First-principles data

compound	space group	system	observed	theory	result
hexagonal Ni3InH	P6_3/mmc	element: H	-	r²SCAN	mean binding energy of the H 0.33 eV per atom; swelling with the H, against the emptied crystal 2.9 %; energy above rivals with all the H removed 54 meV per atom; size of the swelling with its H 2.9 %; mean binding energy of H 0.33 eV
orthorhombic Lu3FeO6	Amm2	-	-	r²SCAN	formation energy -3.29 eV/atom
tetragonal scandium tellurate (Sc2TeO6)	P4_2/mnm	-	-	r²SCAN	volume 11.8 Å³/atom
monoclinic Na4TlI3Br2	C2/m	-	-	r²SCAN	electronic permittivity by r2SCAN 3.56
trigonal potassium tellurite (K2TeO3)	P-3	-	-	PBE	theoretical band gap 3.54 eV
cubic caesium oxide (Cs2O)	Pa-3	-	Cs2O (R-3m): volume = 33.10 Å³/atom (diffraction)	PBE	volume 32.9 Å³/atom
tetragonal Sr2CoO2Br2	I4/mmm	-	-	r2SCAN+rVV10	volume 19.3 Å³/atom
tetragonal TlCuSe	P4/nmm	-	-	r2SCAN+rVV10	volume 22.3 Å³/atom